According to r2SCAN, the (11-20) surface of SrSnO3 (R-3c) (11.5 Å film) has an ionization potential of 6.44 eV. Experiment gives SrSnO3 (Pnma) an ionisation energy of 7.923 eV (film, 11 nm, in situ UPS).
According to LDA, the KHS(11-20) surface (R3m) (7.4 Å film) has an ionization potential of 4.95 eV.
According to r2SCAN, the (11-20) surface of LiSnBr3 (R3c) (14.4 Å film) has an ionization potential of 6.54 eV.
At the HSE06+D3(BJ) level, a sheet of Sb3AsS6 (Pmc21) (2 layers) (remark: doubtful) shows an ionization potential of 6.05 eV.
At the MS0 level, a (110) film of InGaAs2 (about 8 Å thick, with P for the outermost As) shows an ionization potential of 5.33 eV.
At the r2SCAN level, the Ga4BAs4Sb(11-20) surface (R3m) (3.9 Å film) shows an ionization potential of 5.51 eV.
At the r2SCAN+D3(BJ)-ATM level, the HgCaO2(11-20) surface (P6_3/mmc) (3.6 Å film) shows an ionization potential of 5.64 eV.
At the PBEsol level, a slab model of the (100) surface of Rb2PBr5 (about 12 Å thick (on the ordered crystal's own axes)) shows an ionization potential of 5.76 eV.
At the r2SCAN level, a slab model of the (111) surface of PtFr2I6 (about 13 Å thick (on the ordered crystal's own axes), with Cs for the outermost Fr) shows an ionization potential of 5.65 eV.
At the HSE06+D3 level, a free-standing 2D crystal of RhTeBr (P2_1/m) (4 layers) shows an ionization potential of 6.31 eV.
At the SOGGA level, a free-standing 2D crystal of V2MgO2F8 shows an ionization potential of 9.67 eV.
According to PBEsol, the (110) surface of Cs2KIrF6 (Fm-3m) (12.8 Å film) has an ionization potential of 3.74 eV.
At the HSE06 level, the Ba4SbTe2Cl(100) surface (I4/mmm) (3.4 Å film) shows an ionization potential of 3.34 eV.
According to HSE06, a neutral Te-on-Ti antisite in a sheet of TiGeTe4 (36-atom cell) (remark: doubtful) has an ionization potential of 4.88 eV.
According to r2SCAN, the HgCu2SiS2Se2(110) surface (Fmm2) (11.1 Å film) has an ionization potential of 5.64 eV.
According to HSE06, the (010) surface of YGe2NbO6 (Amm2) (6.2 Å film) has an ionization potential of 7.00 eV.
According to LDA, the Na2CsF3(010) surface (Immm) (11.4 Å film) has an ionization potential of 6.19 eV.
According to r2SCAN, the (110) surface of La2Ti2O7 (C2/m) (17.3 Å film) has an ionization potential of 6.38 eV.
At the WC level, the VMnKF6(11-20) surface (P312) (5.5 Å film) shows an ionization potential of 3.88 eV.
At the LDA level, a free-standing 2D crystal of ordered MoSe0.5S1.5 (Pm) (1 layer) (remark: doubtful) shows an ionization potential of 6.22 eV.
At the HISS level, the (100) surface of BeHg2Te3 (Cmc21) (19.6 Å film) shows an ionization potential of 5.60 eV.
At the HSE06 level, the ordered Sn0.25Ge0.75(110) surface (Pmm2) (7.1 Å film, hydrogen-capped) shows an ionization potential of 5.30 eV.
According to mBEEF, the AgScTe2O8(010) surface (Cmmm) (10.7 Å film) has an ionization potential of 6.06 eV.
According to TASK, the InSc2N3(001) surface (Cmcm) (9.1 Å film) has an ionization potential of 3.80 eV.